Simulation summary

## olivine Mg2SiO4
PBE+D3 results
second-order elastic constant C33: 316 GPa
second-order elastic constant C44: 78.3 GPa
second-order elastic constant C66: 66.0 GPa

## intermetallic CePt in Cmcm
rev-vdW-DF2 results
net magnetic moment μ: 0.31 Bohr magnetons per atom

## intermetallic LaNi in Cmcm
PBE+D3 results
unit cell dimension a: 3.796 angstrom
length of lattice vector b: 10.625 angstrom
unit-cell parameter c: 4.339 angstrom
experiment: a = 3.907, b = 10.81, c = 4.396 Å (on the paper's own axes)

## zircon TbVO4
optB86b-vdW results
ΔE_f: -3.21 eV atom⁻¹

## Sr(OH)2 in Pnma
HSE06+D3 results
V/N: 11.2 Å³/atom

## CdCl2-type NiI2
DFT (PBEsol) results
calculated smallest direct gap: 0.41 eV
experiment: NiI2 (P-3m1): band gap = 1.65 eV (film, 1 layer, 5 K, scanning tunnelling spectroscopy)

## YbTe in Fm-3m
optB86b-vdW results
incompressibility: 44 GPa
experiment: bulk modulus = 46 GPa (powder, high-pressure X-ray diffraction)

## aluminum titanium nitride AlTi4N3 in P6_3/mmc
OFR2 results
incompressibility: 214 GPa
experiment: bulk modulus = 185 GPa (sound velocities)